cubic antiperovskite Ca₃SbN
functional: HSE06
theoretical smallest direct band-gap energy Eg,dir: 1.10 eV
theoretical Eg^SOC: 0.97 eV
theoretical smallest direct gap including spin–orbit coupling (SOC): 0.97 eV

β-Bi₂Ti₄O₁₁
functional: r2SCAN shifted to the HSE06 gap
direct absorption edge (α = 1 μm⁻¹): 4.19 eV
theoretical absorption onset energy minus bandgap: 0.66 eV
direct absorption edge (α = 10 μm⁻¹): 4.48 eV
direct optical absorption coefficient α at λ = 589 nm: 0.00 per μm
ideal solar cell efficiency for a 0.5 μm thick absorber with direct absorption only: 0.0 %

monoclinic Ba1 P1 Pt1 (P2₁/c)
functional: r2SCAN+rVV10
remark: metallic, and in good metals electrons carry most of the heat
ratio of bulk to shear moduli (K/G): 2.39
P-wave velocity VP: 3.80 km s⁻¹
transverse acoustic velocity: 1.97 km s⁻¹
Debye-averaged speed of sound: 2.21 km s⁻¹
TD: 225 K
minimum lattice thermal conductivity κ_min: 0.51 W/(m·K)
experiment: Ba1 P1 Pt1 (cubic LaIrSi-type, P213): Debye temperature 227 K (ceramic, calorimetric, heat capacity)

monoclinic Dy1 N6 Sm5 (C2/m)
functional: HSE06
remark: 4f levels left out
theoretical smallest direct band-gap energy Eg,dir: 0.92 eV

PdIn6Ge2 (P-62m)
functional: r²SCAN
resistivity–mean free path product along the worst axis: 13.1 ×10⁻¹⁶ Ω m²

monoclinic B1 Ni2 (C2/m)
functional: r²SCAN
density of states at the Fermi energy: 0.43 per eV per atom

orthorhombic Hf2 K2 O5 (Pnna)
functional: r2SCAN shifted to the HSE06 gap
n(0): 1.84
clamped-ion dielectric permittivity ε(∞): 3.37
refractive index at 589 nm: 1.86
birefringence in the long-wavelength limit: 0.028
birefringence at 589 nm: 0.031
Abbe no.: 46

tetragonal Ag1 H2 K1 (I4̄2d)
functional: r²SCAN
E_above_hull: 38 meV/atom
cohesive energy (E_coh): 2.22 eV atom⁻¹
calculated density: 3.88 g cm⁻³

cubic Cu4 Ir1 Y1 (F4̄3m)
functional: r²SCAN
real part of the dielectric function at 633 nm: -0.81
ε2 at 633 nm: 16

orthorhombic Ga2 Ir2 Sr1 (Fddd)
functional: r²SCAN
bulk modulus: 99 GPa

orthorhombic Er1 Ge1 Pd2 (Pnma)
functional: r²SCAN
occupation n_4p per Ge atom: 3.0
centre of gravity of the occupied Ge 4p states with respect to the Fermi energy: -3.63 eV

monoclinic Ge2 S1 Sc6 Te3 (C2/m)
functional: r²SCAN
C_abs/V of a small sphere in water (400–700 nm): 15 μm²/μm³
C_abs/V of a small sphere in water (700–1350 nm): 5.8 μm²/μm³

CsRbSiO2S (C2/m)
functional: r2SCAN+rVV10 shifted to the HSE06 gap
RI at 589 nm (along b): 1.70
index of refraction at 589 nm almost perpendicular to the ab-plane: 1.72
index of refraction at 7° to the a-axis for a wavelength of 589 nm: 1.80

monoclinic Au1 Ge1 Na1 Te3 (P2₁/m)
functional: r2SCAN+rVV10
resistivity–mean free path product along the worst axis: 456 ×10⁻¹⁶ Ω m²

rhombohedral Al1 O1 Zr6 (R3̄)
functional: r²SCAN
plasma frequency ωp: 2.47 eV
√⟨v_F²⟩: 2.26 ×10⁵ m/s
interconnect figure of merit ρλ: 19.2 ×10⁻¹⁶ Ω m²
plasma frequency along the direction where it is lowest: 2.22 eV
maximum plasma frequency: 2.91 eV
ρλ along the most favorable axis: 13.9 ×10⁻¹⁶ Ω m²

BiCuOTe (P4/nmm)
functional: HSE06 with spin–orbit coupling
electron effective mass along the lightest direction: 0.18 m_0
electron effective mass along the heaviest direction: 0.51 m_0
electron density-of-states effective mass: 0.60 m_0
300 K effective density of conduction-band states NC: 1.2e+19 cm⁻³
effective hole mass: 0.33 m_0
smallest principal hole effective mass: 0.25 m_0